First-principles data

GeSc₂TiO₆ (R3), (0001) in-plane biaxial strain of +2%, no out-of-plane cell relaxation by DFT-PBEsol → calculated minimum direct band gap 1.885 eV
Ge2NPO (Cc) by HSE06@PBE → calculated minimum direct band gap 3.436 eV
SiO₂ (P6₃22) by HSE06@PBE → calculated minimum direct band gap 7.277 eV; vs lab value: SiO2 (P42/mnm): optical gap = 8.75 eV (single crystal, 290 K, optical absorption threshold)
K₂Ge₂Si₂O₇ (P3̄m1) by HSE06@PBE → calculated minimum direct band gap 4.846 eV
cubic GaAs by RPBE (remark: doubtful: the gap is so narrow that the bands may be crossed or inverted) → calculated minimum direct band gap 0.053 eV; vs lab value: band gap = 1.43 eV (zincblende)
Cs6OCl4 (R-3c), +0.8% uniaxial strain along [11-20] by PBE0@PBE → calculated minimum direct band gap 4.450 eV
PbTiO3 (Amm2), on the lattice of PbZrO3 by DFT-PBE → calculated minimum direct band gap 2.884 eV
WTe2, sheet by PBEsol+SOC → calculated minimum direct band gap 0.712 eV
zinc-blende AlP (F4̄3m), ε_biax = -0.8% in the (001) plane by DFT-HSE06 → calculated minimum direct band gap 4.044 eV; vs lab value: unstrained AlP (F-43m): smallest direct gap = 3.62 eV
β-Si₃N₄, initialized in the P63 phase by DFT-r2SCAN → calculated minimum direct band gap 5.107 eV; vs lab value: Si3N4 (cubic spinel, Fd-3m): band gap = 4.8 eV (powder, soft X-ray absorption and emission spectroscopy)
GeHf5N8 (I-4), -2% biaxial strain in the (001) plane by DFT-PBE → calculated minimum direct band gap 1.875 eV
α-WO₃ (P4/ncc) by HSE06@PBE → calculated minimum direct band gap 2.384 eV; vs lab value: WO3 (P21/c): smallest direct gap = 3.5 eV (direct optical gap, photoelectrochemical)